Q: What does GGA-PBEsol give for osmium on the iron site (13-fold site) in epsilon-Fe$_{5}$Al$_{8}$ (substitution level 1/10)?
A: The lattice parameter along the a axis is 8.765 Å, the average nearest-neighbor distance at the 13-coordinate dopant site is 2.689 Å and the change in average atomic volume is 1.368 %.

Q: What does HSE06 give for PbZrO$_{3}$ in P2$_{1}$/c?
A: The lattice parameter along the a axis is 7.151 Å, the b lattice parameter is 5.555 Å, the lattice constant c is 7.648 Å, the D$_{calc}$ is 7.658 g/cc, the average nearest-neighbor distance is 2.093 Å and the lattice parameter β (conventional cell) is 98.44 °.
Experimentally, PbZrO3 (Pbam) has a density of 8.3 g/cm³.

Q: What does r²SCAN give for nickel on the boron site (4-fold site) in MgB$_{4}$ in Pnma (substitution level 1/32)?
A: The lattice parameter along the a axis is 5.643 Å, the b lattice parameter is 4.362 Å, the lattice constant c is 7.434 Å, the average nearest-neighbor distance at the 4-coordinate dopant site is 1.934 Å and the change in average atomic volume is 2.970 %.

Q: What does r²SCAN give for Sr$_{3}$LaTaAl$_{3}$O$_{12}$ in Amm2?
A: The lattice parameter along the a axis is 3.885 Å, the b lattice parameter is 10.85 Å and the lattice constant c is 10.89 Å.

Task: estimate the rev-vdW-DF2 result for Zn2In2S5 in R3m.
Answer: lattice parameter along the a axis 3.888 Å, lattice constant c 45.82 Å, D$_{calc}$ 4.324 g/cc, average nearest-neighbor distance 2.401 Å and mean interlayer distance 15.27 Å
As measured, it has a = 3.85, c = 46.27 Å (IIIa, 300 K).

Task: estimate the r²SCAN result for CaLa2Si2 in P4/mbm.
Answer: lattice parameter along the a axis 7.818 Å and lattice constant c 4.533 Å

Task: estimate the GGA-PBEsol result for In substituting for Zn (site 1 of 3) in Ba2PdZn4Ge3 in C222 (1 in 12).
Answer: lattice parameter along the a axis 6.325 Å, b lattice parameter 6.346 Å, lattice constant c 10.44 Å, average nearest-neighbor distance at the 4-coordinate dopant site 2.739 Å and change in average atomic volume 1.838 %

Q: What does r²SCAN give for hafnium on the tantalum site (site 3 of 3) in Ta$_{5}$W$_{4}$Mo in P4/mmm (substitution level 1/20)?
A: The lattice parameter along the a axis is 3.228 Å, the lattice constant c is 16.15 Å, the average nearest-neighbor distance at the 8-coordinate dopant site is 2.824 Å and the change in average atomic volume is 0.392 %.

Task: estimate the GGA-PBEsol result for WFeIr2 in I4/mmm.
Answer: lattice parameter along the a axis 3.827 Å, lattice constant c 7.497 Å, D$_{calc}$ 18.88 g/cc, average nearest-neighbor distance 2.679 Å and minimum distance between any two atoms 2.679 Å

Q: What does r²SCAN give for zinc on the cadmium site (site 1 of 2) in MgCd$_{3}$Te$_{4}$ in I$\bar{4}$2m (substitution level 1/12)?
A: The lattice parameter along the a axis is 6.533 Å, the lattice constant c is 12.92 Å, the average nearest-neighbor distance at the 4-coordinate dopant site is 2.680 Å and the change in average atomic volume is -1.265 %.

Q: What does r²SCAN give for MgFeRhPt in F$\bar{4}$3m?
A: The lattice parameter along the a axis is 6.114 Å.

Q: What does r²SCAN give for iodine on the bromine site (site 2 of 2) in Cs$_{2}$TaSBr$_{5}$ in I4mm (substitution level 1/20)?
A: The lattice parameter along the a axis is 7.574 Å, the lattice constant c is 11.18 Å, the mean distance between the dopant and the closest atom is 2.810 Å and the change in average atomic volume is 1.293 %.

Q: What does r²SCAN give for palladium on the platinum site in NaPt$_{3}$O$_{4}$ in Pm$\bar{3}$n (substitution level 1/12)?
A: The lattice parameter along the a axis is 5.698 Å, the average nearest-neighbor distance at the 4-coordinate dopant site is 2.022 Å and the change in average atomic volume is -0.109 %.

Task: estimate the GGA-PBEsol result for a (100) film of BaPtGa3 (about 11 Å thick).
Answer: lattice parameter along the a axis 4.473 Å, b lattice parameter 10.62 Å, average nearest-neighbor distance 2.694 Å and thickness between the outermost atoms 9.201 Å

Task: estimate the r²SCAN result for magnesium on the sodium site in Na$_{2}$LiAu$_{3}$ in P6$_{3}$/mmc (substitution level 1/12).
Answer: lattice parameter along the a axis 5.546 Å, lattice constant c 8.601 Å, average nearest-neighbor distance at the 16-coordinate dopant site 3.207 Å and change in average atomic volume -0.723 %

Task: estimate the HSE06 result for Cs$_{4}$RuO$_{4}$ in C2/m.
Answer: lattice parameter along the a axis 10.53 Å, b lattice parameter 6.691 Å, lattice constant c 6.821 Å, D$_{calc}$ 5.119 g/cc, average nearest-neighbor distance 2.347 Å and lattice parameter β (conventional cell) 109.9 °

Q: What does r²SCAN give for HfZrMoRh in F-43m?
A: The lattice parameter along the a axis is 6.558 Å.

Q: What does r²SCAN give for germanium on the aluminum site (next to 4 Al, 4 Nb and 4 Ti) in Ti$_{3}$NbMoAl$_{3}$ in P4mm (substitution level 1/12)?
A: The lattice parameter along the a axis is 3.832 Å, the lattice constant c is 8.822 Å, the average nearest-neighbor distance at the 12-coordinate dopant site is 2.913 Å and the change in average atomic volume is -0.170 %.

Q: What does r²SCAN give for copper on the ruthenium site (site 2 of 2) in 6H-BaRuO$_{3}$ in P6$_{3}$/mmc (substitution level 1/6)?
A: The lattice parameter along the a axis is 5.742 Å, the lattice constant c is 14.12 Å and the average nearest-neighbor distance at the 6-coordinate dopant site is 2.100 Å.

Q: What does r²SCAN give for CaTlSbCl6 in P312?
A: The lattice parameter along the a axis is 7.054 Å and the lattice constant c is 6.785 Å.

Task: estimate the r²SCAN result for V$_{7}$Pt in Im$\bar{3}$m.
Answer: lattice parameter along the a axis 5.976 Å

Task: estimate the r²SCAN result for calcium on the lutetium site in LiLuPdGe in F$\bar{4}$3m (substitution level 1/8).
Answer: lattice parameter along the a axis 6.418 Å, average nearest-neighbor distance at the 8-coordinate dopant site 2.790 Å and change in average atomic volume 0.941 %

Q: What does r²SCAN give for iron on the palladium site in RhCoPd$_{2}$As$_{2}$ in P$\bar{4}$m2 (substitution level 1/8) (remark: doubtful: the cell may not be fully relaxed)?
A: The lattice parameter along the a axis is 3.781 Å, the lattice constant c is 6.124 Å, the mean distance between the dopant and the closest atom is 2.408 Å and the change in average atomic volume is -0.457 %.

Task: estimate the GGA-PBEsol result for iron on the platinum site (site 1 of 2) in CoPt$_{3}$Ni$_{4}$ in P4/mmm (8.33% Fe-doped).
Answer: lattice parameter along the a axis 2.633 Å, lattice constant c 14.07 Å, average nearest-neighbor distance at the 12-coordinate dopant site 2.579 Å and change in average atomic volume -0.889 %

Task: estimate the r²SCAN result for RuB$_{2}$ in Pmmn.
Answer: lattice parameter along the a axis 2.869 Å, b lattice parameter 4.642 Å, lattice constant c 4.038 Å, D$_{calc}$ 7.577 g/cc, average nearest-neighbor distance 1.932 Å and minimum distance between any two atoms 1.819 Å
Measurements on it find a = 2.867 Å (Quoted from Roof and Kempter, on the paper's own axes) and a density of 7.567 g/cm³ (X-ray).

Q: What does HSE06 give for Re substituting for Ta in Sr2ScTaO6 in C2/m (1 in 4)?
A: The lattice parameter along the a axis is 9.824 Å, the b lattice parameter is 5.678 Å, the lattice constant c is 5.721 Å, the average nearest-neighbor distance at the 6-coordinate dopant site is 1.960 Å and the change in average atomic volume is -0.579 %.

Q: What does r²SCAN give for AuSiAs in P1?
A: The lattice parameter along the a axis is 4.815 Å, the b lattice parameter is 4.815 Å and the lattice constant c is 6.239 Å.

Q: What does r²SCAN give for germanium on the oxygen site in Ag$_{3}$NO$_{3}$Se in R3c (substitution level 1/12)?
A: The lattice parameter along the a axis is 8.383 Å, the lattice constant c is 11.99 Å, the mean distance between the dopant and the closest atom is 1.905 Å and the change in average atomic volume is 4.443 %.

Task: estimate the r²SCAN result for antimony on the selenium site (next to 2 Cd and 2 Hg) in MgCd$_{2}$HgSe$_{4}$ in Pmm2 (substitution level 1/16).
Answer: lattice parameter along the a axis 4.319 Å, b lattice parameter 8.642 Å, lattice constant c 6.149 Å, average nearest-neighbor distance at the 4-coordinate dopant site 2.730 Å and change in average atomic volume 1.145 %

Q: What does GGA-PBEsol give for RhCo3 in P63/mmc?
A: The lattice parameter along the a axis is 5.077 Å and the lattice constant c is 4.057 Å.

Q: What does r²SCAN give for Br substituting for N in WC-type MoN in P-6m2 (5.56% Br)?
A: The lattice parameter along the a axis is 2.903 Å, the lattice constant c is 2.881 Å, the average nearest-neighbor distance at the 6-coordinate dopant site is 2.431 Å and the change in average atomic volume is 4.364 %.

Q: What does r²SCAN give for MnNi$_{4}$Ge$_{6}$ in I$\bar{4}$2m?
A: The lattice parameter along the a axis is 6.226 Å, the lattice constant c is 8.509 Å, the D$_{calc}$ is 7.305 g/cc, the average nearest-neighbor distance is 2.352 Å and the mean Ge–neighbor distance (4 nearest neighbors) is 2.397 Å.